DFT results

C₄H₆N₄O₃S₂ in P1̄
functional: r²SCAN+D3(BJ)
largest H–ligand distance in the first coordination shell: 1.094 angstrom

ordered Mg₀.₄Zn₀.₆S₀.₂Te₀.₈ in R3m
functional: PET-MAD-S 1.6 (machine-learned potential)
cell volume per atom: 28.5 Å³ per atom

Ni5ZnAl2 in Cmmm
functional: r²SCAN
cell volume per atom: 11.3 Å³ per atom

FeCo in C2/m, ε_biax = +1.5% in the (001) plane
functional: EAM (force field)
remark: doubtful: this method may have relaxed the cell to another structure than the given one
strain energy: -6.881 meV/atom
mean biaxial stress (tension positive): -3.859 GPa

NiPdCo in Imm2, ε_biax = +0.8% in the (001) plane
functional: EAM (force field)
cell volume per atom: 12.6 Å³ per atom

TiSn₂Te₆ in C2/m
functional: r²SCAN+D3(BJ)
remark: doubtful: it includes the strain energy of another functional's geometry
ΔH_f: -0.33 eV per atom

ordered BaNa₂SnSe₀.₅S₂.₅Te in Cm
functional: HLE16
theoretical direct band gap: 2.231 eV

FeSi-type chromium monogermanide, ε_biax = -3% in the (001) plane
functional: MACE-MPA-0 (machine-learned potential)
strain energy: 23.82 meV/atom
mean biaxial stress (tension positive): -9.736 GPa

Au₆Ge₅ in C2/m
functional: HSEsol
theoretical E_gap: 0.00 eV

ZrTa6C7 in C2/m
functional: SCAN
DOS within ~0.4 eV of E_F: 0.284 states/eV per atom

barium tetratitanate in Pmmn
functional: rigid-ion Morse (force field)
cell volume per atom: 12.8 Å³ per atom

Nb2Os3Sn2 in R3m, -3% uniaxial strain along [0001], other dimensions held
functional: GGA-PBEsol
spectral reflectance at 589 nm: 55.75 %
n at 589 nm: 5.629
imaginary part of the refractive index at 589 nm: 2.635
n at 193 nm: 1.514
imaginary part of the refractive index at 193 nm: 2.599

Si3C2Sn in P3m1, +1.5% biaxial strain in the (0001) plane
functional: HSE06
cell volume per atom: 15.5 Å³ per atom

Al₅Ni₃ in Cmmm
functional: GGA-PBEsol
ΔH_f: -0.44 eV per atom

C₄H₆I₂N₂Zn in Cmcm, under 2 GPa pressure
functional: HSE06+D3
lattice parameter a: 8.288 angstrom
unit-cell edge length b: 10.61 angstrom
cell length c: 10.26 angstrom
crystal density: 2.953 g cm⁻³
mean nearest-neighbor separation: 1.356 angstrom
smallest first-neighbour distance of nitrogen: 1.148 angstrom
lab value: C4H6I2N2Zn (Cmcm): a = 8.705, b = 11.391, c = 10.512 Å (220 K, diffraction, on the paper's own axes)

RhSn in P213
functional: GGA-PBEsol
cell volume per atom: 16.9 Å³ per atom
lab value: volume = 16.90 Å³/atom (diffraction)